Compound	Space group	Case	experiment	Method	Remark	Result
NaCuH₂S₂	Pccm	-1% (010) biaxial strain	-	DFT-r2SCAN	doubtful	hole effective mass (harmonic mean over directions) 1.518 m₀
Y2ScInN4	I-4m2	-	-	DFT-PBE	-	hole effective mass (harmonic mean over directions) 0.409 m₀
CsMnI₃ (cesium manganese iodide)	P6₃/mmc	-	ordered moment = 3.7 μB (for Mn, at a low temperature, by neutron scattering)	DFT-r2SCAN	-	hole effective mass (harmonic mean over directions) 1.687 m₀; maximum local spin moment 4.460 μB
ordered CsTlBr₀.₅Cl₂.₅	I4mm	uniaxial [100] strain of -2.4%	-	DFT-PBEsol	doubtful	hole effective mass (harmonic mean over directions) 0.558 m₀
VCoSi	F4̄3m	-3% (001) biaxial strain	-	DFT-PBEsol	-	hole effective mass (harmonic mean over directions) 0.622 m₀; E_strained − E_unstrained 28.69 meV per atom; mean in-plane stress σ∥ (positive = tensile) -12.18 GPa
defect stannite zinc gallium selenide	I4̄2m	-	-	DFT (LDA)	-	hole effective mass (harmonic mean over directions) 0.241 m₀
MgSn5O6	P4mm	-	-	vdW-DF-cx	-	hole effective mass (harmonic mean over directions) 1.486 m₀
10H-silicon carbide	P3m1	uniaxial [11̄00] strain of +2%	unstrained SiC (phase not stated): hole mass = 1 m_e	DFT-PBE	-	hole effective mass (harmonic mean over directions) 0.640 m₀; E_strained − E_unstrained 5.855 meV per atom; uniaxial stress σ (positive in tension) 8.958 GPa
InSbSe₃	R3m	+0.75% (0001) biaxial strain	-	DFT (LDA)	-	hole effective mass (harmonic mean over directions) 0.281 m₀; E_strained − E_unstrained 0.802 meV per atom; mean in-plane stress σ∥ (positive = tensile) 0.711 GPa
Hf2Sn2SeS7	P1	-	-	GLLB-SC	-	hole effective mass (harmonic mean over directions) 0.552 m₀
LaYSc₂O₆	Pm	pressure: 4.5 GPa	-	SCAN	-	hole effective mass (harmonic mean over directions) 2.429 m₀
ordered Cs₀.₅K₀.₅GeBr₃	Pm	uniaxial [100] strain of -3%	-	DFT-r2SCAN	doubtful	hole effective mass (harmonic mean over directions) 1.980 m₀
AuNaTe4	P2/c	-	-	DFT-PBEsol	doubtful: the gap is so narrow that the bands may be inverted	hole effective mass (harmonic mean over directions) 0.304 m₀
HfSi₂O₆	C222	[100], [001] shear strain component = +2.4%	-	DFT-PBE	doubtful	hole effective mass (harmonic mean over directions) 1.991 m₀
ordered GeS₀.₅Se₀.₅	Pmn2₁	-	-	rev-vdW-DF2	-	hole effective mass (harmonic mean over directions) 0.320 m₀
InBr	Cmcm	-	-	DFT-PBE	-	hole effective mass (harmonic mean over directions) 0.321 m₀
ordered In₀.₇₅Ga₀.₂₅P	P4̄3m	-2.4% (111) biaxial strain	-	DFT-PBE	-	hole effective mass (harmonic mean over directions) 0.157 m₀; E_strained − E_unstrained 13.27 meV per atom; mean in-plane stress σ∥ (positive = tensile) -3.631 GPa
ordered Ta₀.₅Nb₀.₅VO₅	Pm	-	-	DFT-r2SCAN	-	hole effective mass (harmonic mean over directions) 2.554 m₀
Sn₃S₂Se₄	R3	-	-	PBE+D3(BJ)	-	hole effective mass (harmonic mean over directions) 0.624 m₀; polycrystalline shear modulus in the Voigt-Reuss-Hill approximation 20.63 GPa; E_Hill 51.65 GPa; C11 109.3 GPa; C12 29.76 GPa
LiAuS₂	Pnnm	-	-	DFT-PBEsol	-	hole effective mass (harmonic mean over directions) 1.029 m₀; polycrystalline shear modulus in the Voigt-Reuss-Hill approximation 10.58 GPa; E_Hill 29.36 GPa; Poisson's ratio (Hill) 0.387; polycrystalline longitudinal sound velocity 3.121 km s⁻¹
Al2AsSb	P3m1	+1% uniaxial strain along [0001]	-	PBE+D3(BJ)	-	hole effective mass (harmonic mean over directions) 0.228 m₀; E_strained − E_unstrained 0.945 meV per atom; uniaxial stress σ (positive in tension) 1.172 GPa
ordered Ga₀.₂Al₀.₈As	R3m	-	-	DFT-PBEsol	-	hole effective mass (harmonic mean over directions) 0.195 m₀; polycrystalline shear modulus in the Voigt-Reuss-Hill approximation 40.21 GPa; E_Hill 101.6 GPa; Poisson's ratio (Hill) 0.264; Vickers hardness (empirical model) 6.071 GPa
tetragonal strontium magnesium tungstate	-	-2.4% (001) biaxial strain	-	GLLB-SC	doubtful	hole effective mass (harmonic mean over directions) 2.746 m₀
Ba₃NiTa₂O₉ (barium nickel tantalate)	P3̄m1	-	-	DFT-r2SCAN	doubtful	hole effective mass (harmonic mean over directions) 4.019 m₀